Calculations on hexagonal Ba3SeTe2 in P-6m2, #187 (P-6m2 ordering, 19% unlike pairs) with GGA-PBEsol yield an energy measured from that of the P-6m2 ordering with an unlike-pair fraction of 38% of -11.02 meV/atom.
With PET-MAD-S 1.6 (machine-learned potential), we obtain for ZrTe2 in Cmc21 (remark: doubtful: it includes the strain energy of another functional's geometry) a heat of formation of -1.0 eV/atom. As measured, ZrTe2 (P-3m1) has a formation enthalpy of -294.1 kJ/mol (powder, 298.15 K, fluorine combustion calorimetry).
Calculations on ScAlBN3 in P3m1 with GGA-PBEsol yield a theoretical minimum vertical band gap of 2.686 eV.
With GFN1-xTB (tight binding), we obtain for HfTi3O8 in Immm (+1.5% uniaxial strain along [010]) (remark: doubtful) an electron band mass of 1.99 m₀.
Calculations on hexagonal Laves phase ZrOs2 (+2.4% isotropic strain within the (0001) plane) with r²SCAN yield a mean atomic volume of 17 A^3/atom. Experiment gives unstrained ZrOs2 (P63/mmc) a volume of 16.57 Å³/atom (diffraction).
With GGA-PBE, we obtain for rhombohedral Na3H6TaO7 in R3, #146 (+1.6% isotropic strain within the (0001) plane) an a of 8.890 Å, a c-axis length of 7.886 Å, a density ρ of 3.397 g/cm³, a mean nearest-neighbour distance of 1.468 Å, a shortest Na nearest-neighbour distance of 2.357 Å and a d_max from Na to its first coordination shell of 2.579 Å.
With GGA-PBE, we obtain for hexagonal Sm3FeGaS7 in P63, #173 a mean atomic volume of 21 A^3/atom. Experimentally, it has a volume of 21.08 Å³/atom (293 K, diffraction).
With GGA-PBEsol, we obtain for orthorhombic ordered SrHf0.5Ti0.5O3 in Amm2, #38 (remark: doubtful) an orientationally averaged effective hole mass (harmonic average) of 1.335 m₀.